{"compound": "alpha-cristobalite germanium dioxide", "space_group": "P4₁2₁2", "system": "ε_[100] = +2%, uniaxial", "method": "SCAN+rVV10", "calculated band gap Eg [eV]": 4.02, "measured": "unstrained GeO2 (rutile, P42/mnm): band gap = 4.68 eV"}
{"compound": "Magnéli phase V₉O₁₇", "system": "+1.5% (001) biaxial strain", "method": "DFT-LDA", "spin polarisation in the vicinity of the Fermi level [%]": 68.92}
{"compound": "rutile-type zirconia", "method": "TPSS", "remark": "doubtful: it includes the strain energy of another functional's geometry", "ΔHf [eV per atom]": -3.45, "measured": "ZrO2 (phase not stated): formation enthalpy = -1090 kJ/mol (298 K)"}
{"compound": "tetragonal Ni₃CoPd₂Pt₂Mn₄", "space_group": "I4mm", "method": "r2SCAN meta-GGA", "remark": "doubtful: it includes the strain energy of another functional's geometry", "ΔHf [eV per atom]": -0.23}
{"compound": "Y2ScInO6", "space_group": "R-3", "method": "DFT (PBEsol)", "remark": "doubtful", "mh* (harmonic average over directions) [mₑ]": 1.423}
{"compound": "rhombohedral AlRh₃Gd₂", "space_group": "R-3m", "method": "MACE-MPA-0 (machine-learned potential)", "remark": "without LO-TO splitting", "ω_max(Γ) [1/cm]": 303}
{"compound": "cubic MoV₂Ti", "space_group": "Fm-3m", "method": "r2SCAN meta-GGA", "atomic volume [A^3/atom]": 14.6}
{"compound": "Sc3Mn2PtGe3", "space_group": "Amm2", "system": "no spin", "method": "vdW-DF2", "near-Fermi-level density of states (DOS, window half-width ≈ 0.2 eV) [states/eV per atom]": 0.854, "ΔE vs. FM start [meV per Mn atom]": 209.7}
{"compound": "rhombohedral In₂BaO₄", "space_group": "R-3m", "system": "[1-100], [11-20] shear strain component = +1.8%", "method": "PET-OMAD-S+D3(BJ) (machine-learned potential)", "total energy per atom referenced to zero strain [meV per atom]": 0.249, "stress in shear [GPa]": 0.270}
{"compound": "monoclinic C₄H₄N₈", "space_group": "P2₁/c", "system": "1.5 GPa", "method": "PET-MAD-S 1.6+D3(BJ) (machine-learned potential)", "atomic volume [A^3/atom]": 9.3, "measured": "C4H4N8 (P21/c) at ambient pressure: volume = 10.52 Å³/atom (293 K, diffraction)"}
{"compound": "monoclinic Sr₄PBr₅", "space_group": "C2/m", "method": "BLYP", "electron effective mass [mₑ]": 0.57}
{"compound": "trigonal SrNa₂Se₂", "space_group": "P-3m1", "system": "+2% (11-20) biaxial strain", "method": "r2SCAN meta-GGA", "mh* (harmonic average over directions) [mₑ]": 0.717, "total energy per atom referenced to zero strain [meV per atom]": 4.198, "average in-plane normal stress (+ tensile, − compressive) [GPa]": 1.259}
{"compound": "pyrochlore-type scandium disilicate", "system": "[001], [110] shear strain component = +4.5%", "method": "r2SCAN meta-GGA", "average nearest-neighbor distance [angstrom]": 1.831, "d_min(O–first shell) [angstrom]": 1.742, "longest O–neighbour distance in the first coordination sphere [angstrom]": 2.027}
{"compound": "tetragonal MnH₂ (manganese dihydride)", "space_group": "I4/mmm", "system": "5 GPa", "method": "rVV10", "remark": "not the ground state", "atomic volume [A^3/atom]": 5.9}
{"compound": "monoclinic AlSc₃N₄", "space_group": "P2/m", "method": "PET-OMAD-S (machine-learned potential)", "atomic volume [A^3/atom]": 10.5}
{"compound": "orthorhombic AgC₂N₃ (silver dicyanamide)", "space_group": "Cmcm", "method": "r2SCAN meta-GGA", "electron effective mass [mₑ]": 0.42}
{"compound": "Fe2Co", "space_group": "P-3m1", "method": "DFT (PBEsol)", "magnetic moment [Bohr magnetons per atom]": 2.27}
{"compound": "hexagonal TaMn₅", "space_group": "P-62m", "method": "r2SCAN+rVV10", "ΔHf [eV per atom]": 0.07}
{"compound": "rhombohedral Cr₂V₃", "space_group": "R-3m", "method": "SevenNet-l3i5 (machine-learned potential)", "atomic volume [A^3/atom]": 12.6}
{"compound": "monoclinic InTlLaAsSe₄", "space_group": "P2/m", "method": "HSE06 hybrid DFT", "calculated band gap Eg [eV]": 0.00}
{"compound": "tetragonal Co₄Pd₄Si₃Ge", "space_group": "I4mm", "system": "constrained to the Pd₄Pt₄Si₃Ge lattice", "method": "DFT (PBEsol)", "magnetic moment [Bohr magnetons per atom]": 0.06}
{"compound": "triclinic C₁₁H₈BrN₃O", "space_group": "P-1", "method": "rev-vdW-DF2", "calculated Eg (direct) [eV]": 2.270}
{"compound": "Ba3MgTa2O9", "space_group": "P-3m1", "system": "at 3 GPa", "method": "DFT (PBEsol)", "atomic volume [A^3/atom]": 13.2, "measured": "Ba3MgTa2O9 (P-3m1) at ambient pressure: volume = 13.65 Å³/atom (diffraction)"}
{"compound": "orthorhombic Al₄Ni₃Co", "space_group": "Pmmm", "system": "+2% (100) biaxial strain", "method": "DFT (PBEsol)", "remark": "doubtful", "total energy per atom referenced to zero strain [meV per atom]": 5.057}